β-HfNBr (R-3m), sheet, 1 layer / LDA / VBM depth below vacuum: 6.32 eV
Hf2CO (R-3m, no. 166), neutral Hf monovacancy (V_Hf), 28-atom simulation cell, with respect to the elemental phases / PBEsol / defect formation energy: 2.58 eV
Cs2SnI6 (cesium hexaiodostannate) (Fm-3m, no. 225), (111) face, slab thickness = 6.7 Å / PBE / VBM depth below vacuum: 5.45 eV; vs observed: Cs2SnI6 (Fm-3m): ionisation energy 5.94 eV (powder, 300 K, UPS)
HfTaN2(11-20) surface (P-6m2, no. 187), slab thickness = 9.0 Å / PBE / D(E) averaged from about 0.2 eV below to about 0.2 eV above EF: 0.465 states/eV per atom
Cd3SSeTe (Imm2, no. 44) / PBE / heat of formation: -0.55 eV per atom
Si7C (P-43m) / PBEsol / longitudinal wave velocity of the polycrystalline aggregate: 8.997 km s⁻¹ / polycrystalline transverse sound velocity: 5.269 km s⁻¹ / Debye temperature (elastic): 673.3 K
MoPb2(0001) surface (P6422, no. 181), slab thickness = 10.1 Å / HSE06 / vacuum work function: 3.73 eV
InBi (indium bismuthide) (P4/nmm, no. 129), Sn dopant on a Bi site (Sn_Bi), biaxial ε∥ = +0.5% on (001), 6.25% Sn / PBE / D(E) averaged from about 0.4 eV below to about 0.4 eV above EF: 0.407 states/eV per atom
InSe (indium monoselenide) (R3m, no. 160) / PBE+D3(BJ) / calculated VBM–CBM gap: 0.32 eV; vs observed: band gap 1.29 eV (γ)
ScAlSb2 (R3m), (11-20) surface, 8.9 Å film / LDA (remark: doubtful: the cells may differ in a second way, such as a distortion that only some of them made, so their differences needn't come from the stated change) / calculated Eg (direct): 0.418 eV
LiAgCl2 (C2/m, no. 12), Na dopant on a Li site (Na_Li), on 1 of 8 sublattice sites / PBE / substitutional energy: -0.04 eV
CuBiSCl2 (Cmcm, no. 63), neutral S monovacancy (V_S), 30-atom simulation cell, with respect to the elemental phases / MACE-MPA-0+D3(BJ) (machine-learned potential) / defect formation energy: 2.93 eV
Ca3GeS (Imma) / PBEsol / bulk modulus B: 41 GPa
ZnCd3O4 (P-43m, no. 215) / r²SCAN / heat of formation: -1.26 eV per atom
KAgBr2 (P-3m1, no. 164) / PBE+D3 / calculated VBM–CBM gap: 2.26 eV
hcp cobalt(0001) surface (P63/mmc, no. 194), slab thickness = 17.8 Å / SevenNet-l3i5 (machine-learned potential) / surface energy per unit area: 1.74 J m-2; vs observed: Co (β (HCP), P63/mmc): mean surface energy 2.1 J/m²